First-principles data

## AuInCl<sub>4</sub> (space group C2/m)
PBE+D3(BJ) results
mean distance between the gold site and the 6 closest atoms: 2.790 Å

## ε-indium(II) selenide, +3% biaxial (0001) strain at constant perpendicular cell length
r2SCAN+rVV10 results
calculated E<sub>gap</sub>: 0.2 eV
lab value: unstrained InSe (P-6m2): band gap 1.31 eV (4 K, near-band-edge photoluminescence peak)

## GaAlN<sub>2</sub> (space group R3m)
r2SCAN results
calculated direct gap E<sub>g</sub>,dir: 3.526 eV

## K<sub>2</sub>PbSnBr<sub>6</sub> (space group P4/mmm), under an applied pressure of 1 GPa
PBE results
volume change: -4.615 %